First-principles data

* Mg5CaAs4 (space group P-3m1), -3% biaxial strain in the (10-10) plane: MACE-MPA-0 (machine-learned potential) lowest optical phonon frequency at Γ (imaginary shown as negative) 63.44 1/cm
* InB2AlN4 (space group I-4): PBEsol polycrystalline transverse sound velocity 5.327 km/s, Θ_D (elastic) 854.3 K
* PbCr2I6 (space group C2/m): rVV10 density of electronic states g(E) within roughly 0.2 eV on either side of the Fermi level 0.787 states/eV per atom, spin polarisation in the vicinity of the Fermi level 100 %, largest local magnetic moment (spin contribution) 3.786 Bohr magnetons
* GeSi7 (space group P-4m2), -3% uniaxial strain along [001]: PBEsol on HSE06 bands + SOC μ_n (directional avg., T = 300 K) 1580 cm²/(V s), μ_e along the stress axis at 300 K 247.1 cm²/(V s), average electron mobility perpendicular to the stress at 300 K 2246 cm²/(V s), orientation-averaged mobility of holes at 300 K 6588 cm²/(V s), longitudinal hole mobility μ_h (along the stress, T = 300 K) 7456 cm²/(V s), mean hole mobility transverse to the applied stress at 300 K 6155 cm²/(V s)
* Pd5Ge (space group C2/m), on the lattice of Cu5Ge: BLYP density of electronic states g(E) within roughly 0.2 eV on either side of the Fermi level 0.717 states/eV per atom
* BaGa2Si2 (space group P-3m1): PBEsol density of electronic states g(E) within roughly 0.2 eV on either side of the Fermi level 0.257 states/eV per atom, directionally averaged bare plasma frequency 2.990 eV, intraband plasma frequency ω_p (E ∥ ab) 3.278 eV, intraband plasma frequency ω_p (E ∥ c) 2.307 eV, ρ_0λ averaged over transport directions 35.26 10⁻¹⁶ Ω m², (ρλ)_ab 31.13 10⁻¹⁶ Ω m²
* Al3In3N2Sb4 (space group P3m1): r2SCAN+SOC average volume per atom 25.2 A^3/atom
* As2OS2 (space group P1): rVV10 Hill shear modulus 11.48 GPa, Young's modulus E in the Hill approximation 28.98 GPa, polycrystalline Poisson's ratio ν (Hill average) 0.262
* pyrite-type MgSe2: r²SCAN mass per unit volume 4.480 g/cc, ⟨d_NN⟩ 2.493 Å, a-axis lattice constant 6.465 Å, mean first-shell distance at the Se site 2.378 Å
* Ti2ZrHfS8 (space group P3m1), -2% uniaxial strain along [11-20]: MACE-MPA-0+D3(BJ) (machine-learned potential) lowest optical phonon frequency at Γ (imaginary shown as negative) 18.20 1/cm
* Pt2AgSi (space group C2/m): PBEsol (remark: without LO-TO splitting) highest-frequency Γ mode without LO–TO splitting 358 1/cm
* Na2TlInF6 (space group R3), +3% shear strain between [0001] and [11-20]: r²SCAN static ε_r 7.8
* BaSrAu4Ag2Zn4 (space group C2/m), at 3 GPa: r²SCAN average volume per atom 20.5 A^3/atom
* Zn6ScZrY4 (space group C2/m): PBEsol ΔH_f -0.32 eV atom⁻¹
* hcp hafnium metal (space group P63/mmc), -0.5% biaxial strain in the (10-10) plane: HSEsol average volume per atom 22.0 A^3/atom; vs expt.: unstrained Hf (P63/mmc): volume = 22.38 Å³/atom (diffraction)
* Sn4NiPd (space group R-3m), on the lattice of CoNiSn4: HSE06 (remark: without LO-TO splitting) highest-frequency Γ mode without LO–TO splitting 207 1/cm
* Zn2Ge (space group Fm-3m): PBEsol lowest optical phonon frequency at Γ (imaginary shown as negative) 127.9 1/cm
* CdPb3Se2Te2 (space group R3m): PBEsol directional harmonic mean hole mass ⟨1/m_h*⟩⁻¹ 0.466 m_0
* Cd3MgSe4 (space group R3m): LDA average volume per atom 26.9 A^3/atom
* ZrHfAsP (space group R3m): PBEsol+SOC (remark: doubtful: it includes the strain energy of another functional's geometry) ΔH_f -1.30 eV atom⁻¹
* Pb2Mo (space group I4/mcm): HSE06 calculated energy band gap 0.00 eV
* Fe8Pd (space group I4/mmm): vdW-DF2 net magnetic moment μ 2.32 μB per atom
* strontium titanium trioxide (SrTiO3) (space group R3c): r2SCAN+D3(BJ) average volume per atom 11.8 A^3/atom; vs expt.: SrTiO3 (Pm-3m): volume = 11.91 Å³/atom (diffraction)
* PbSi4C5 (space group P3m1): PET-MAD-S 1.6 (machine-learned potential) (remark: without LO-TO splitting) highest-frequency Γ mode without LO–TO splitting 902 1/cm
* Hg3BeTe4 (space group I-42m): HSE06 Γ-point frequency of the computational cell's topmost phonon branch 420.5 1/cm
* TaIr2Cu (space group I4/mmm), +0.8% biaxial strain in the (001) plane: PBEsol average volume per atom 14.3 A^3/atom
* BeTe (space group F-43m), +1.5% shear strain between [110] and [001]: r²SCAN ⟨d_NN⟩ 2.443 Å, shortest Te–neighbor distance in the first coordination shell 2.443 Å, maximum first-shell Te–neighbour separation r_max 2.462 Å
* SnSiGe3O9 (space group C2): PBEsol directional harmonic mean hole mass ⟨1/m_h*⟩⁻¹ 2.415 m_0, Γ-point frequency of the computational cell's topmost phonon branch 911.4 1/cm
* Cu2SrSiS4 (space group I-42m), +3.6% biaxial strain in the (001) plane, other dimensions held: r²SCAN static ε_r 12.7
* CaSrO2 (space group I41/amd), +1.5% uniaxial strain along [110]: MACE-MPA-0 (machine-learned potential) average volume per atom 16.0 A^3/atom
* Ge5Sn3 (space group R3m): r2SCAN+rVV10 density of electronic states g(E) within roughly 0.2 eV on either side of the Fermi level 0.043 states/eV per atom
* MoIr (space group P4/mmm): vdW-DF2 lowest optical phonon frequency at Γ (imaginary shown as negative) 114.9 1/cm